Task: estimate the HSE06 result for K2Ag2SeTe (P-6m2).
Answer: calculated bandgap energy 0.77 eV

Task: estimate the PBEsol result for AlPdRh2 (P4/mmm).
Answer: calculated bandgap energy 0.00 eV

Task: estimate the HSE12s result for InTa3 (P4/mmm).
Answer: calculated bandgap energy 0.00 eV

Task: estimate the TPSS result for ordered Ge0.5Sn0.5PbC (P3m1).
Answer: calculated bandgap energy 0.00 eV

Q: What does HISS give for ordered In0.8Ga0.2N (Imm2)?
A: The calculated bandgap energy is 1.48 eV.
In experiments on In0.8Ga0.2N (alloy, P63mc), the band gap is 0.98 eV (film, 10 K, photoluminescence).

Q: What does PBEsol+DMFT give for GaZn2Nb (P4/mmm) (-2.25% uniaxial strain along [100])?
A: The calculated bandgap energy is 0.00 eV.

Task: estimate the HISS result for InLa2CaS (P4/mmm).
Answer: calculated bandgap energy 0.00 eV

Q: What does DD-PBE0+SOC give for CaTeO4 (P2/c) (on the lattice of CaWO4)?
A: The calculated bandgap energy is 5.05 eV.

Q: What does HSE06 give for Sn2Cu2Sr (C2/m)?
A: The calculated bandgap energy is 0.00 eV.

Q: What does r2SCAN give for Ru3ZnSiGe (I4/mmm)?
A: The calculated bandgap energy is 0.00 eV.

Q: What does HSE06 give for MgBaB2O5 (C2) (-1% biaxial strain in the (100) plane)?
A: The calculated bandgap energy is 6.13 eV.

Task: estimate the HSE06 result for Ti2CaO4 (Cmcm) (remark: doubtful).
Answer: calculated bandgap energy 0.60 eV

Q: What does r2SCAN0 give for 2H-SiC (P63mc) (+2.4% biaxial strain in the (11-20) plane)?
A: The calculated bandgap energy is 3.96 eV.
In experiments on unstrained SiC (2H, P63mc), the band gap is 3.2 eV.

Q: What does HSE06 give for Ga3In4P3As4 (R3m)?
A: The calculated bandgap energy is 0.69 eV.

Task: estimate the PBEsol result for MnLa2O4 (I4/mmm) (at 16 GPa).
Answer: calculated bandgap energy 0.15 eV

Q: What does HSE06 give for ordered Mg0.25Cd0.75S0.25Te0.75 (Amm2)?
A: The calculated bandgap energy is 1.46 eV.

Q: What does evGW0@r2SCAN give for BeCd3S3Te (R3m)?
A: The calculated bandgap energy is 2.23 eV.

Q: What does r2SCAN give for Rh2CoAl3 (P-3m1)?
A: The calculated bandgap energy is 0.00 eV.

Task: estimate the DD-r2SCANH result for cuprite (Cu2O) (+3% shear strain between [110] and [001]).
Answer: calculated bandgap energy 1.77 eV
In experiments on unstrained Cu2O (cuprite, Pn-3m), the band gap is 2.0 eV.

Task: estimate the r2SCAN result for GeSi2 (I-4m2) (+1.2% uniaxial strain along [001]).
Answer: calculated bandgap energy 0.69 eV

Q: What does evGW0@r2SCAN give for NiCN2 (R-3m) (-3% biaxial strain in the (0001) plane)?
A: The calculated bandgap energy is 3.26 eV.

Task: estimate the HISS result for orthorhombic CuGeO3 (Pmma) (remark: not the ground state).
Answer: calculated bandgap energy 4.37 eV
In experiments on it, the optical gap is 3.5 eV (roughly, at an unstated temperature, from the absorption edge).

Task: estimate the GLLB-SC result for InGa2N3 (P3m1) (+2.4% biaxial strain in the (0001) plane).
Answer: calculated bandgap energy 1.13 eV

Q: What does r2SCAN give for AlB3PNAs2 (Cm)?
A: The calculated bandgap energy is 0.00 eV.

Task: estimate the WC result for Al4Cu2NiPt (Pmmm).
Answer: calculated bandgap energy 0.00 eV

Q: What does PBEsol give for ordered Cs1.5Rb0.5Te (P-4m2) (at 0.5 GPa)?
A: The calculated bandgap energy is 1.83 eV.

Q: What does HSE06 give for ScPOTeSe2 (P1) (on the lattice of AlPOTeSe2)?
A: The calculated bandgap energy is 1.65 eV.

Q: What does B1WC give for Cd2ZnSeTe2 (I-4m2) (+2.4% shear strain between [001] and [100]) (remark: doubtful: the k-mesh, or the interpolation on it, may be too coarse)?
A: The calculated bandgap energy is 1.36 eV.

Task: estimate the LAK result for Al3NiHf2 (R-3m).
Answer: calculated bandgap energy 0.00 eV

Q: What does r2SCAN give for MgAg4Zn2Ga (P4/mmm) (on the lattice of MgPd4Zn2Ga)?
A: The calculated bandgap energy is 0.00 eV.

Task: estimate the HSE06 result for scheelite-type SrMoO4 (I41/a) (-0.75% biaxial strain in the (001) plane).
Answer: calculated bandgap energy 5.27 eV

Q: What does B3PW91 give for Ga4PAsSb2 (Pmm2)?
A: The calculated bandgap energy is 1.04 eV.